At the PBE+D3(BJ) level, Sc substituting for W in WMoS2Te2 in P3m1 (1 in 4) shows a lattice parameter along the a axis of 3.347 Å, a cell parameter along the c axis of 12.96 Å, a mean dopant-site bond length (CN = 6) of 2.680 Å and a ΔV_atom/V_atom of 1.648 %.
According to PBE+D3(BJ), a neutral missing W atom (V_W) (site 3 of 4) in trigonal ordered WS1.75Te0.25 in P3m1 (36-atom supercell, referenced to the pure elements) has an E_form of 5.96 eV.
According to PET-OMAD-S (machine-learned potential), a (11-20)-oriented surface of trigonal ordered Cd0.5Zn0.5Te in P3m1 (film thickness 6.7 Å) has a surface energy γ of 0.24 J/m2.
At the r2SCAN level, a slab cut parallel to the (001) plane of VW2 (around 13 Å thick, {110} surface in the parent cubic setting) shows a work function φ of 4.84 eV.
According to PBEsol, a (001)-oriented surface of orthorhombic WTiIr2O8 in Immm (film thickness 9.8 Å) has a mean distance to the closest neighbouring atom of 1.941 Å, a film thickness measured between the outermost atomic centers of 8.869 Å and a min. internuclear distance of 1.834 Å.
According to PBEsol, the (10-10) surface of TiPdGe in P-62m (13.2 Å film) has a surface energy γ of 1.83 J/m2.
At the PBEsol level, orthorhombic Si2As2O in Cmc21 shows a lattice parameter along the a axis of 10.40 Å, a b-axis lattice constant of 6.313 Å, a cell parameter along the c axis of 6.018 Å, a D_calc of 3.733 g cm⁻³, a mean distance to the closest neighbouring atom of 1.944 Å and a min. internuclear distance of 1.674 Å.
At the MS2 level, Si2GeC in P-4m2 shows a near-Fermi-level density of states (DOS, window half-width ≈ 0.4 eV) of 0.110 states/eV per atom.
According to non-SCC DFTB (tight binding), rhombohedral carborundum in R-3m has a cell volume per atom of 11.0 A^3/atom. Experiment gives SiC (R3m) a volume of 10.36 Å³/atom (diffraction).
According to r2SCAN, a (10-10)-oriented surface of NiAs-type SnCu (film thickness 7.1 Å) (remark: doubtful: it includes the strain energy of another functional's geometry) has a surface energy γ of 0.92 J/m2.
According to PET-OMat-S (machine-learned potential), trigonal SnSi4C3Ge2 in P3m1 has a shear modulus (VRH average) of 56.49 GPa, a modulus of elasticity (Hill average) of 144.6 GPa, a stiffness matrix element C11 of 170.8 GPa, a stiffness matrix element C12 of 61.22 GPa, a stiffness matrix element C13 of 72.60 GPa and a stiffness matrix element C33 of 246.8 GPa.
According to PBEsol, a neutral missing In atom (V_In) in tetragonal CuInGeSe4 in I-4 (35-atom supercell, referenced to the pure elements) (remark: doubtful) has an E_form of 3.14 eV.
At the PET-OMAD-S (machine-learned potential) level, ZrTiNbN3 in Imm2 (remark: without LO-TO splitting) shows a highest Γ-point phonon frequency of 584 cm⁻¹.
At the PBE level, MnZn3 in P4/mmm shows a near-Fermi-level density of states (DOS, window half-width ≈ 0.4 eV) of 0.450 states/eV per atom and a maximum atom-resolved spin moment of 2.925 Bohr magnetons. In experiments on MnZn3 (α), the ordered moment is 2.5 μB (for Mn, neutron diffraction).
At the r2SCAN+D3(BJ) level, an In-for-W substitution (In_W) (site 2 of 2) in trigonal NbW2MoSe8 in P3m1 (on 1 of 8 sublattice sites) shows a substitution energy of 4.04 eV.
According to LDA, a neutral Ge-on-Sn antisite (next to 3 S and 3 Se) in a sheet of Sn2GeS2Se4 (27-atom cell, from the pure elements) (remark: doubtful: it includes the strain energy of another functional's geometry) has an E_form of 0.70 eV.